According to DFT-r2SCAN, Ru5RhPt2 in P3m1 (+2.25% uniaxial strain along [11-20], other dimensions held) has a density of states within about 0.2 eV of the Fermi level of 1.026 states/eV per atom, an energy relative to the unstrained cell of 10.51 meV/atom and a uniaxial stress, positive in tension of 10.55 GPa.
According to DFT-HSE06, Cu$_{2}$CdIn$_{2}$Se$_{5}$ in Cm (+0.8% biaxial strain parallel to (001)) has a calculated band gap of 0.63 eV.
At the vdW-DF2 level, Sr$_{3}$Ti$_{2}$O$_{7}$ in I4/mmm (at the lattice parameters of Sr$_{3}$Ge$_{2}$O$_{7}$) shows a calculated band gap of 2.11 eV. Experiment gives unstrained Sr3Ti2O7 (I4/mmm) an optical gap of 3.22 eV (taken as an indirect gap, at an unstated temperature, by photocurrent spectroscopy).
At the EV93 level, C$_{2}$N$_{2}$S$_{2}$Se in Pnma (+2.4% biaxial strain parallel to (001)) shows a calculated band gap of 2.31 eV.
At the DFT (LDA) level, NbFeIrNi in Pmmm (spiral magnetic structure, 120° turn angle) shows a density of states within about 0.4 eV of the Fermi level of 0.833 states/eV per atom, a largest spin moment on one atom of 1.265 μB and an energy relative to the parallel start of 45.97 meV per Fe atom.
According to rev-vdW-DF2, potassium oxide in R$\bar{3}$m (remark: doubtful) has a hole mass (harmonic mean over directions) of 6.986 m_e.
According to DFT (LDA), C$_{8}$H$_{6}$N$_{2}$S$_{6}$ in P2$_{1}$/c (at p = 1.5 GPa) has a hole mass (harmonic mean over directions) of 0.918 m_e.
At the rVV10 level, beta-krypton difluoride in P4$_{2}$/mnm shows a lowest optical phonon at the zone centre (negative if imaginary) of 39.27 cm⁻¹.